DFT results

LuCd4O(BO3)3 (Cm, monoclinic), on the r2SCAN structure by DD-RSH-CAM with spin-orbit coupling → computed minimum direct band gap 5.42 eV
cubic Sc2O3 (Ia-3) by revTPSS → a 9.860 Å; vs measured: a = 9.854 Å (diffraction)
bertrandite (Be4Si2O7(OH)2) by optB88-vdW → modulus of elasticity in shear (isotropic) 75.7 GPa, polycrystalline Young's modulus E 169 GPa, aggregate Poisson's ratio 0.116, single-crystal elastic constant C11 210 GPa, single-crystal elastic constant C12 9.4 GPa, single-crystal elastic constant C13 24.1 GPa
lithium metasilicate (Cmc21, orthorhombic) by PBE0 → E_form -2.64 eV/atom; vs measured: formation enthalpy -1648.5 kJ/mol, or -2.8476 eV/atom (298 K)
zircon lutetium orthovanadate by optB88-vdW (remark: without LO-TO splitting) → highest Γ-point phonon frequency 890 cm⁻¹; vs measured: highest zone-centre phonon 901 cm⁻¹ (Raman)
LaCoGe3 (I4mm) by r2SCAN+D4 → atomic volume 18.4 Å³/atom; vs measured: volume 18.67 Å³/atom (diffraction)
Cd4As2Br3 (Pa-3, cubic) by rev-vdW-DF2 → E_form -0.49 eV/atom
α-beryllium sulfate by r2SCAN → a 4.494 Å, unit-cell edge length c 6.913 Å; vs measured: a = 4.493, c = 6.894 Å (tetragonal)
ytterbium dialuminide (Fd-3m, cubic) by optB88-vdW → atomic volume 20.2 Å³/atom
PbTaSe2 (P-6m2) by RPBE → E_form -0.59 eV/atom
half-Heusler LaPdBi by optB86b-vdW → single-crystal elastic constant C33 133 GPa, single-crystal elastic constant C44 28.9 GPa, single-crystal elastic constant C66 28.9 GPa
spinel Er2CdS4 by BLYP → atomic volume 26.4 Å³/atom; vs measured: volume 24.42 Å³/atom (diffraction)
pyrochlore lanthanum hafnate by r2SCAN → E_form -3.85 eV/atom
rocksalt sodium fluoride by HSE06+D3 → modulus of elasticity in shear (isotropic) 37.1 GPa, polycrystalline Young's modulus E 91.7 GPa, aggregate Poisson's ratio 0.234, single-crystal elastic constant C11 129 GPa, single-crystal elastic constant C12 21.6 GPa, single-crystal elastic constant C13 21.6 GPa; vs measured: shear modulus 31 GPa (cubic, polycrystal, 293 K), Young's modulus 77 GPa (cubic, polycrystal, 293 K), Poisson's ratio 0.24 (cubic, polycrystal, 293 K), C11 108.5 GPa (4.2 K), C12 24.3 GPa (villiaumite, single crystal, 298 K)
palladium iodate (Pbca, orthorhombic) by PBE0 → E_form -0.22 eV/atom
indium(III) telluride (Imm2, orthorhombic), on the r2SCAN+rVV10 structure by an optimally tuned hybrid with spin-orbit coupling → computed minimum direct band gap 1.02 eV; vs measured: In2Te3 (F-43m): smallest direct gap 1.14 eV (298 K)
titanium indium carbide (Ti2InC) (P63/mmc, hexagonal) by revPBE → E_form -0.66 eV/atom
Heusler Ni2TiGa (Fm-3m, cubic) by r2SCAN → E_form -0.56 eV/atom; vs measured: formation enthalpy -170 kJ/mol (298 K, direct reaction calorimetry)
FeSi-type rhenium monosilicide by PBE0 → E_form -0.38 eV/atom; vs measured: formation enthalpy -52.7 kJ/mol (298 K)
barium mercury sulfide (BaHgS2) (Pmc21, orthorhombic) by optB88-vdW → E_form -1.29 eV/atom
lead manganese oxide (Pb2MnO4) (P-421c, tetragonal) by PBE+D3 → a 12.845 Å, unit-cell edge length c 5.161 Å; vs measured: a = 12.773, c = 5.142 Å (diffraction)
Cs3Bi2I6Cl3 (P-3m1, trigonal) by revTPSS → atomic volume 43.9 Å³/atom
delta-yttrium dihydride by optB86b-vdW → atomic volume 11.7 Å³/atom; vs measured: volume 11.71 Å³/atom (diffraction)
LaOs2 (P63/mmc) by BEEF-vdW → spin moment per Os atom 0.00 Bohr magnetons